Simulation summary

crystal  symmetry  case  theory  remark  result  experiment
Fe<sub>4</sub>Ir (130) surface  I4/m, #87  -  r2SCAN  -  surface energy σ 2.69 J/m2  -
Cu<sub>2</sub>Be<sub>7</sub>O<sub>9</sub>  P-4b2, #117  -  r²SCAN+U  -  enthalpy of formation -2.51 eV/atom  -
ordered Ba<sub>1.5</sub>Sr<sub>0.5</sub>MgIrO<sub>6</sub> (310) surface  Pn-3m, #224  -  r2SCAN  may be polar  surface energy σ 1.35 J/m2  -
ordered Zr<sub>0.5</sub>Ti<sub>0.5</sub>Mn<sub>2</sub> (311) surface  F-43m, #216  -  PBEsol  -  surface energy σ 2.96 J/m2  -
KInSe<sub>2</sub>  I4/mcm, #140  -  DD-r²SCANH with spin-orbit coupling  -  calculated E<sub>g</sub> 3.19 eV  KInSe2 (C2/c): band gap 2.71 eV (film, UV/visible spectroscopy)
Na<sub>4</sub>CaCd<sub>3</sub>Zr<sub>2</sub>O<sub>10</sub>  P1, #1  -  HSE06  -  enthalpy of formation -2.19 eV/atom  -
Be13Si3B6C2  I-43m  -  r2SCAN  -  net spin moment 0.00 μ_B/atom  -
K<sub>3</sub>Rh<sub>2</sub>  P4/nmm, #129  -  r2SCAN  -  enthalpy of formation 0.25 eV/atom  -
CaMg<sub>5</sub>Bi<sub>3</sub>  P2/m, #10  -  r2SCAN  -  volume 28.5 Å^3/atom  -
MnRhGa2  P4/mmm  -  r2SCAN  -  volume 13.8 Å^3/atom  -
CdCr<sub>2</sub>SeS<sub>3</sub>  Imm2, #44  -  HSE06  -  calculated minimum direct energy gap 1.90 eV  -
Cr<sub>2</sub>RuSb<sub>6</sub>  Pnnm, #58  -  r²SCAN+rVV10  -  volume 22.4 Å^3/atom  -
La2ZnO4  P21/c  no spin  r²SCAN+rVV10  -  enthalpy of formation -3.08 eV/atom  -
cubic double perovskite Ba<sub>2</sub>BiSbO<sub>6</sub> (111) surface  -  another termination  r2SCAN  -  surface energy σ 1.36 J/m2  -
MoMn (311) surface  Fd-3m, #227  -  PBEsol  -  surface energy σ 3.04 J/m2  -
Cu2Ti2O5  P2  -  r2SCAN  -  density 4.67 g/cm3; decomposition energy ΔE<sub>d</sub> (compound minus competing phases) 35 meV atom⁻¹; cohesive energy 5.84 eV/atom  -
LiCaSb  Pnma, #62  -  r²SCAN+rVV10  -  enthalpy of formation -1.11 eV/atom  -
potassium tetraselenoantimonate (K<sub>3</sub>SbSe<sub>4</sub>)  R3c, #161  -  r²SCAN+rVV10  -  compression modulus 17 GPa  -
ZrNb<sub>3</sub>Fe<sub>8</sub> (101) surface  P-4m2, #115  -  r2SCAN  -  surface energy σ 2.60 J/m2  -
Al<sub>3</sub>Si  P2<sub>1</sub>/m, #11  without spin polarization  r2SCAN  -  density 2.54 g/cm3; cohesive energy 3.78 eV/atom; D(E<sub>F</sub>) 0.282 per eV per atom  -
Ca<sub>3</sub>AsN  Pnma, #62  -  diffusion Monte Carlo on cohesion (with LDA's fixed nodes)  -  atomisation energy per atom calculated with diffusion QMC 3.84 eV/atom  -
NbSeO4  Pmm2  -  r²SCAN+rVV10  -  calculated minimum direct energy gap 0.94 eV  -
Na3Mg3Hf7TaN14  R3  -  r2SCAN  -  shear modulus μ 138 GPa; elastic modulus 330 GPa  -
magnesium difluoride (MgF<sub>2</sub>)  Pn-3m, #224  -  diffusion Monte Carlo on cohesion (with LDA's fixed nodes, against r²SCAN)  -  DMC correction to the cohesive energy -0.03 eV/atom  -
Ti3Sn8  Pmmm  -  r2SCAN  -  net spin moment 0.00 μ_B/atom  -
Li<sub>2</sub>LaFe<sub>4</sub>As<sub>4</sub>  I4/mmm, #139  -  r2SCAN  -  enthalpy of formation -0.60 eV/atom  -
K<sub>2</sub>NiC<sub>25</sub>N(PF<sub>6</sub>)F<sub>4</sub>  P1, #1  -  r²SCAN+rVV10  -  net spin moment 0.00 μ_B/atom  -
lithium bismuthate (LiBiO<sub>3</sub>)  R-3, #148  -  AFQMC on cohesion (against r²SCAN)  -  ΔE<sub>coh</sub> (AFQMC − DFT) -0.02 eV/atom  -
Mn2SiO6  Pnnm  -  LDA+U  -  spin-spiral rotation angle per unit length (generalized Bloch theorem) 382 ° per nm  -
RuTcO<sub>4</sub>  P-42<sub>1</sub>m, #113  -  SCAN  -  calculated minimum direct energy gap 0.25 eV; bandgap calculated with spin–orbit coupling (SOC) 0.23 eV  -
BaMnTaO<sub>5</sub>  P-1, #2  -  r²SCAN+U  -  maximum local magnetic moment 3.34 μ_B; J<sub>s</sub> 0.00 T; min(E<sub>non</sub>-FM) − E<sub>FM</sub> -13 meV per magnetic atom  -
KBiS  R-3m, #166  -  optB86b-vdW  -  volume 36.2 Å^3/atom  -